Simulation summary

Cu3As (I-43d, cubic), under uniaxial strain of -0.75% in the [001] direction
functional: PET-OMAD-S (machine-learned potential)
volume: 13.4 Å³/atom
measured: unstrained Cu3As (I-43d): volume 13.91 Å³/atom (diffraction)

PbSnSSe (Pmm2, orthorhombic)
functional: LDA
volume: 25.5 Å³/atom

Ba2SrPbHf4O12 (I4/mmm, tetragonal), under uniaxial strain of -1.6% in the [100] direction
functional: r²SCAN
volume: 14.1 Å³/atom

Ba2AgAuBi2 (P-6m2)
functional: r²SCAN
volume: 33.5 Å³/atom

W3RuN4 (P3m1)
functional: PET-OMat-S (machine-learned potential)
volume: 11.8 Å³/atom

Ba2CuTlO5 (P4/mmm, tetragonal), +2% (001) biaxial strain
functional: MACE-MPA-0 (machine-learned potential)
volume: 16.5 Å³/atom
measured: unstrained Ba2CuTlO5 (P4/mmm): volume 15.71 Å³/atom (diffraction)

GeC7 (P-43m, cubic)
functional: GGA-PBE
volume: 7.3 Å³/atom

rhombohedral Sb2Se3 (R-3m)
functional: PBE+D3(BJ)
volume: 26.3 Å³/atom
measured: Sb2Se3 (Pnma): volume 27.09 Å³/atom (diffraction)

MnRh (Pm-3m), +2% biaxial strain in the (001) plane
functional: GGA-PBE
volume: 14.3 Å³/atom
measured: unstrained MnRh (Pm-3m): volume 14.20 Å³/atom (diffraction)

PbGe9 (Imm2, orthorhombic)
functional: GGA-PBE
volume: 25.8 Å³/atom

monoclinic HfO2 (P21/c)
functional: PET-MAD-S 1.6 (machine-learned potential)
volume: 11.6 Å³/atom
measured: volume 11.53 Å³/atom (diffraction)

LiNbBr6 (R-3, rhombohedral)
functional: SevenNet-l3i5 (machine-learned potential)
volume: 30.5 Å³/atom

Ag2In2SbF (P4mm, tetragonal), 10 GPa
functional: r²SCAN
volume: 19.1 Å³/atom

rock-salt HfN
functional: LDA
volume: 11.0 Å³/atom
measured: volume 11.53 Å³/atom (diffraction)

Ni2CuSn (P3m1), -1.5% biaxial strain in the (0001) plane
functional: r²SCAN
volume: 12.7 Å³/atom
measured: unstrained Ni2CuSn (Fm-3m): volume 13.05 Å³/atom (diffraction)

Ir4GeSi (R-3m)
functional: GGA-PBEsol
volume: 15.1 Å³/atom

CoAgAl2 (P4/mmm, tetragonal), -3.6% (001) biaxial strain
functional: GGA-PBEsol
volume: 13.4 Å³/atom

SiO2 (P3121, trigonal), 9 GPa
functional: BKS (force field)
volume: 10.9 Å³/atom
measured: SiO2 (P3221) at ambient pressure: volume 12.54 Å³/atom (diffraction)

PbZr3O4F6 (Fm-3m, cubic), 12 GPa
functional: r2SCAN+rVV10
volume: 10.9 Å³/atom

wurtzite AlSb
functional: WC
volume: 29.1 Å³/atom
measured: AlSb (F-43m): volume 28.86 Å³/atom (diffraction)

Mg3SnSe2Te2 (Pmmm, orthorhombic)
functional: GGA-PBEsol
volume: 24.8 Å³/atom

L10 PtPd
functional: EAM (force field)
volume: 14.7 Å³/atom

ordered GaSe0.5S0.5 (P-6m2, hexagonal)
functional: PBE+D3(BJ)
volume: 23.2 Å³/atom

Ga5Sb4Bi (I-4m2, tetragonal)
functional: PET-OMAD-S (machine-learned potential)
volume: 29.1 Å³/atom